First-principles data

At the MS2 level, ErPdSb (F-43m) (remark: 4f levels left out) shows a computed band gap of 0.23 eV. In the lab, it shows a band gap of 0.28 eV (polycrystal, Arrhenius slope of high-temperature resistivity). According to revTPSS, zero-dimensional perovskite Cs4PbBr6 (R-3c) has a computed band gap of 4.09 eV. As measured, Cs4PbBr6 (R-3c) has an optical gap of 3.94 eV (single crystal, 295 K, optical absorption). According to SCAN, antimony sulfide bromide (SbSBr) (Pnma) has a computed band gap of 1.91 eV. Experiment gives it a band gap of 2.22 eV. According to evGW0, Na2CdSnS4 (C2) (on the r2SCAN+rVV10 structure) has a computed band gap of 3.82 eV. At the HSE06+D3 level, orthorhombic perovskite NaOsO3 shows a computed band gap of 1.71 eV. Experiment gives it a band gap of 0.1 eV (extrapolated to 0 K, by optical conductivity). At the HSEsol level, YCl3 (C2/m) shows a computed band gap of 6.29 eV. At the HSEsol level, CaCuP2O7 (P21/c) shows a computed band gap of 4.22 eV. According to DD-r2SCANH with spin-orbit coupling, rhombohedral perovskite caesium germanium bromide (on the r2SCAN+rVV10 structure) has a computed band gap of 2.00 eV.